First-principles data

Within r2SCAN meta-GGA, vanadium at the Ti position in O₉RuSr₃Ti₂ in No. 65 (1/4 substitution) (remark: doubtful) is found to have a substitutional energy of 1.94 eV.
Within BEEF-vdW, Al at the Sn position (Al(Sn)) in Bi₂In₂Sn in No. 12 (Al doping level: 12.5%) (remark: doubtful) is found to have a density of states within about 0.4 eV of the Fermi energy of 0.402 states/eV per atom.
A (100)-oriented film of Pt₄Rh₄Ru (thickness t ≈ 8 Å (ordered-cell indices)) was studied in vdW-DF3-opt1, where its work function φ equals 5.11 eV.
Within r2SCAN meta-GGA, a (0001)-oriented surface of Ni3Ti-type Pt₃Zr (slab thickness = 11.5 Å) (remark: doubtful: the differences between the cells may be largely numerical noise or rounding) is found to have a work function φ of 4.99 eV.
Within DFT-LDA, a neutral N-site vacancy (V(N)) (site 3 of 5) in C₂N₅Nb₆W in No. 1 (28-atom cell, chemical potentials of the pure elements) (remark: doubtful: it includes the strain energy of another functional's geometry) is found to have a defect formation energy of 5.19 eV.
Within DFT (PBEsol), a (001)-oriented surface of Ni₅Pt₂ in No. 12 (slab thickness = 5.7 Å) is found to have a work function φ of 4.59 eV.
Within MS1, Ag2Cu3 in P4/mmm is found to have a density of states within about 0.2 eV of the Fermi energy of 0.304 states/eV per atom.
Ta2AlC in R3m was studied in DFT (PBEsol), where its density of states within about 0.2 eV of the Fermi energy equals 0.335 states/eV per atom, its ⟨v_F⟩ equals 5.632 10⁵ m/s, its G_VRH equals 131.1 GPa, its polycrystalline Young's modulus (Hill) equals 324.5 GPa, its C11 equals 372.2 GPa and its C12 equals 121.3 GPa. Measurements on Ta2AlC (P63/mmc) find a shear modulus of 121 GPa (polycrystal, experiment) and a Young's modulus of 292 GPa (polycrystal, experiment).
The neutral Na self-interstitial (Naᵢ) in BiHf₂NaO₆ in No. 44 (30-atom host supercell) was studied in HSE06 hybrid DFT (remark: doubtful: a hybrid seldom loses a moment, so this one has probably kept a false state from its start), where its computed widest DOS gap near the Fermi level E_F equals 3.101 eV, its computed energy of the lowest unoccupied state relative to the highest occupied state equals 0.000 eV, its total spin moment m_s of the cell equals 0.000 Bohr magnetons and its largest single-site spin moment (m_max) equals 0.000 Bohr magnetons.
A (110)-oriented surface of iron monoaluminide in No. 74 (slab thickness = 9.6 Å) was studied in r2SCAN meta-GGA, where its net magnetization equals 1.22 Bohr magnetons per atom.
A (100)-oriented surface of AsPSr₂Zn in No. 36 (slab thickness = 6.3 Å) was studied in HSE06 hybrid DFT, where its computed minimum direct band gap equals 0.760 eV.
A neutral Co-site vacancy (V(Co)) in CoHf₃ in No. 63 (24-atom supercell, Co-rich conditions) was studied in DFT (PBEsol), where its defect formation energy equals 1.64 eV.
Within BEEF-vdW, a neutral Zr-on-Sb antisite (Zr(Sb)) in AlC₂SbZr₄ in No. 187 (32-atom cell, chemical potentials of the pure elements) (remark: doubtful: it includes the strain energy of another functional's geometry) is found to have a defect formation energy of 1.63 eV.
Within HSEsol, the (010) surface of Ga2S2Te in Cc (6.9 Å film) is found to have a computed electronic band gap of 1.94 eV.
Within DFT (PBEsol), Al₂AsGa₄Sb₅ in No. 5 is found to have an enthalpy of formation of -0.15 eV/atom.
Within HSE06 hybrid DFT, BGaN₂ in No. 115 is found to have a ρ of 5.408 g/cc, a mean NN distance of 1.702 angstrom, a mean separation ⟨d⟩ between gallium and its 4 closest neighbors of 1.891 angstrom and a mean separation ⟨d⟩ between boron and its 4 closest neighbors of 1.639 angstrom.